Within EAM (force field), FeCu2Co2Pt4 in Cm is found to have a G_H of 53.08 GPa, a modulus of elasticity (Hill average) of 146.4 GPa, a highest Γ-point phonon frequency of the simulation cell of 243.8 cm^-1, a mixing enthalpy with respect to C2/m Fe₃Co₂Pt₄ and C2/m Cu₃Co₂Pt₄ of 3.970 meV per atom, a polycrystalline Poisson's ratio ν (Hill average) of 0.379 and an aggregate compressional wave velocity V_P of 4.150 km/s.

Within PET-OMat-S (machine-learned potential), ZrTi3Co2Ni2Ge4 in Pm is found to have a G_H of 73.52 GPa, a modulus of elasticity (Hill average) of 190.0 GPa, a highest Γ-point phonon frequency of the simulation cell of 296.3 cm^-1, a mixing enthalpy with respect to Pmc21 Zr₂CoNiGe₂ and Pmc21 Ti₂CoNiGe₂ of 10.18 meV per atom, a polycrystalline Poisson's ratio ν (Hill average) of 0.292 and an aggregate compressional wave velocity V_P of 5.856 km/s.

monoclinic Bi₆SeS₅Te₃ in Cm was studied in PET-OMat-S+D3(BJ) (machine-learned potential), where its G_H equals 15.83 GPa, its modulus of elasticity (Hill average) equals 40.58 GPa, its highest Γ-point phonon frequency of the simulation cell equals 219.6 cm^-1, its mixing enthalpy with respect to R3̄m Bi₂Se₂Te and R3̄m Bi₂S₂Te equals -0.273 meV per atom and its polycrystalline Poisson's ratio ν (Hill average) equals 0.282.

Within SevenNet-l3i5 (machine-learned potential), CsNa2H3 in Immm is found to have a G_H of 10.53 GPa, a modulus of elasticity (Hill average) of 26.66 GPa, a polycrystalline Poisson's ratio ν (Hill average) of 0.265, an aggregate compressional wave velocity V_P of 3.667 km/s, an aggregate shear-wave velocity V_S of 2.073 km/s and a Θ_D (elastic) of 250.7 K.

Within SevenNet-0 (machine-learned potential), Sc2CoAs in Amm2 is found to have a G_H of 26.71 GPa, a modulus of elasticity (Hill average) of 74.05 GPa, a polycrystalline Poisson's ratio ν (Hill average) of 0.386, an aggregate compressional wave velocity V_P of 5.216 km/s, an aggregate shear-wave velocity V_S of 2.245 km/s and a Θ_D (elastic) of 290.7 K.

Within PET-OMat-S (machine-learned potential), orthorhombic ordered Hg₀.₂Zn₀.₈S₀.₈Se₀.₂ in Imm2 is found to have a G_H of 27.70 GPa, a modulus of elasticity (Hill average) of 72.24 GPa, a polycrystalline Poisson's ratio ν (Hill average) of 0.304, an aggregate compressional wave velocity V_P of 4.422 km/s, an aggregate shear-wave velocity V_S of 2.347 km/s and a Θ_D (elastic) of 278.3 K.

orthorhombic CuCo₅ in Pmn2₁ was studied in PET-OMat-S (machine-learned potential), where its G_H equals 81.49 GPa, its modulus of elasticity (Hill average) equals 212.2 GPa and its polycrystalline Poisson's ratio ν (Hill average) equals 0.302.

Within PET-OMAD-S (machine-learned potential), orthorhombic Rh₆ZrSc₅ in Cmmm is found to have a G_H of 42.84 GPa, a modulus of elasticity (Hill average) of 117.0 GPa, a polycrystalline Poisson's ratio ν (Hill average) of 0.365, an aggregate compressional wave velocity V_P of 5.051 km/s, an aggregate shear-wave velocity V_S of 2.329 km/s and a Θ_D (elastic) of 307.7 K.

Within EAM (force field), orthorhombic PtPd₄Co₄Fe in Pmm2 is found to have a G_H of 62.97 GPa, a modulus of elasticity (Hill average) of 170.5 GPa, a highest Γ-point phonon frequency of the simulation cell of 256.9 cm^-1, a mixing enthalpy with respect to Pmmm FeCo₄Pt₅ and Pmmm FeCo₄Pd₅ of 3.196 meV per atom, a polycrystalline Poisson's ratio ν (Hill average) of 0.354 and an aggregate compressional wave velocity V_P of 4.910 km/s.

Within MACE-MPA-0 (machine-learned potential), BiSbAsP in P1 is found to have a G_H of 14.58 GPa, a modulus of elasticity (Hill average) of 38.48 GPa, a highest Γ-point phonon frequency of the simulation cell of 226.2 cm^-1, a mixing enthalpy with respect to Pm BiSbAs₂ and Pm BiSbP₂ of 3.482 meV per atom, a polycrystalline Poisson's ratio ν (Hill average) of 0.319 and an aggregate compressional wave velocity V_P of 2.864 km/s.

perovskite ScGdO₃ was studied in DFT (PBEsol), where its G_H equals 84.92 GPa, its modulus of elasticity (Hill average) equals 219.3 GPa, its highest spin magnetic moment among all atomic sites equals 6.850 μ_B, its polycrystalline Poisson's ratio ν (Hill average) equals 0.291, its aggregate compressional wave velocity V_P equals 6.531 km/s and its aggregate shear-wave velocity V_S equals 3.545 km/s. As measured, it has a longitudinal speed of sound of 6.57 km/s (averaged as for a polycrystal, from the elastic constants) and a transverse speed of sound of 3.554 km/s.

tetragonal ordered K₀.₅Rb₀.₅LiTe in P4mm was studied in hybrid DFT (HSE06), where its G_H equals 11.64 GPa, its modulus of elasticity (Hill average) equals 29.10 GPa, its mixing enthalpy with respect to P4/nmm RbLiTe and P4/nmm KLiTe equals 3.225 meV per atom, its polycrystalline Poisson's ratio ν (Hill average) equals 0.250, its aggregate compressional wave velocity V_P equals 3.167 km/s and its aggregate shear-wave velocity V_S equals 1.829 km/s.

GdPd2Ga3 in P6/mmm was studied in PET-OMat-S (machine-learned potential), where its G_H equals 48.96 GPa, its modulus of elasticity (Hill average) equals 126.5 GPa, its elastic tensor component C11 equals 153.3 GPa, its elastic tensor component C12 equals 64.95 GPa, its elastic tensor component C13 equals 69.42 GPa and its elastic tensor component C33 equals 206.0 GPa.

K2Cd3SnP4 in Cm was studied in PET-MAD-S 1.6+D3(BJ) (machine-learned potential), where its G_H equals 24.32 GPa, its modulus of elasticity (Hill average) equals 60.41 GPa, its polycrystalline Poisson's ratio ν (Hill average) equals 0.242, its aggregate compressional wave velocity V_P equals 4.070 km/s, its aggregate shear-wave velocity V_S equals 2.374 km/s and its Θ_D (elastic) equals 267.0 K.

monoclinic Al₁₀NiCuTi₂ in Pm was studied in EAM (force field), where its G_H equals 28.88 GPa, its modulus of elasticity (Hill average) equals 76.93 GPa, its highest Γ-point phonon frequency of the simulation cell equals 319.7 cm^-1, its mixing enthalpy with respect to R3m TiCuAl₅ and R3m TiNiAl₅ equals 0.500 meV per atom, its polycrystalline Poisson's ratio ν (Hill average) equals 0.332 and its aggregate compressional wave velocity V_P equals 5.658 km/s.

SrAl2S4 in I422 was studied in PET-OMat-S (machine-learned potential), where its G_H equals 21.44 GPa, its modulus of elasticity (Hill average) equals 53.73 GPa, its elastic tensor component C11 equals 53.48 GPa, its elastic tensor component C12 equals 23.99 GPa, its elastic tensor component C13 equals 16.96 GPa and its elastic tensor component C33 equals 116.1 GPa.

Within SevenNet-l3i5+D3(BJ) (machine-learned potential), Cd3ZnS3Se in Cm is found to have a G_H of 13.78 GPa, a modulus of elasticity (Hill average) of 38.35 GPa, a polycrystalline Poisson's ratio ν (Hill average) of 0.391, an aggregate compressional wave velocity V_P of 3.975 km/s, an aggregate shear-wave velocity V_S of 1.680 km/s and a Θ_D (elastic) of 194.6 K.

Within DFT (r2SCAN), rhombohedral ordered Cs₀.₅RbKLi₀.₅Bi in R3̄m is found to have a G_H of 5.18 GPa, a modulus of elasticity (Hill average) of 13.55 GPa, an elastic tensor component C11 of 25.87 GPa, an elastic tensor component C12 of 7.86 GPa, an elastic tensor component C13 of 2.89 GPa and an elastic tensor component C33 of 26.90 GPa.

Within SevenNet-l3i5 (machine-learned potential), tetragonal Al₄MoNb₃ in I4mm is found to have a G_H of 45.72 GPa, a modulus of elasticity (Hill average) of 124.2 GPa, a highest Γ-point phonon frequency of the simulation cell of 349.2 cm^-1, a mixing enthalpy with respect to P4/nmm MoAl and P4/nmm NbAl of -17.96 meV per atom, a polycrystalline Poisson's ratio ν (Hill average) of 0.359 and an aggregate compressional wave velocity V_P of 5.862 km/s.

tetragonal SnZr₂Mg in I4/mmm was studied in MACE-MPA-0 (machine-learned potential), where its G_H equals 44.12 GPa, its modulus of elasticity (Hill average) equals 114.8 GPa, its elastic tensor component C11 equals 131.2 GPa, its elastic tensor component C12 equals 88.01 GPa, its elastic tensor component C13 equals 74.37 GPa and its elastic tensor component C33 equals 131.0 GPa.

tetragonal Ag₅Sc₄Mg in P4/mmm was studied in PET-OMat-S (machine-learned potential), where its G_H equals 23.64 GPa, its modulus of elasticity (Hill average) equals 63.95 GPa, its elastic tensor component C11 equals 85.02 GPa, its elastic tensor component C12 equals 63.87 GPa, its elastic tensor component C13 equals 66.27 GPa and its elastic tensor component C33 equals 88.95 GPa.

Within hybrid DFT (HSE06), AlPTe2Se2 in P1 is found to have a G_H of 11.33 GPa, a modulus of elasticity (Hill average) of 27.73 GPa, a polycrystalline Poisson's ratio ν (Hill average) of 0.224, an aggregate compressional wave velocity V_P of 2.746 km/s, an aggregate shear-wave velocity V_S of 1.637 km/s and a Θ_D (elastic) of 172.0 K.

hexagonal Ag₇Pd₂ in P6̄2m was studied in PET-OMAD-S (machine-learned potential), where its G_H equals 31.93 GPa, its modulus of elasticity (Hill average) equals 88.33 GPa, its elastic tensor component C11 equals 191.2 GPa, its elastic tensor component C12 equals 109.6 GPa, its elastic tensor component C13 equals 81.93 GPa and its elastic tensor component C33 equals 204.2 GPa.

Within DFT (PBEsol), tetragonal GaTlSe₂ in I4/mcm is found to have a G_H of 16.59 GPa, a modulus of elasticity (Hill average) of 42.69 GPa, an elastic tensor component C11 of 49.86 GPa, an elastic tensor component C12 of 20.76 GPa, an elastic tensor component C13 of 18.79 GPa and an elastic tensor component C33 of 92.32 GPa.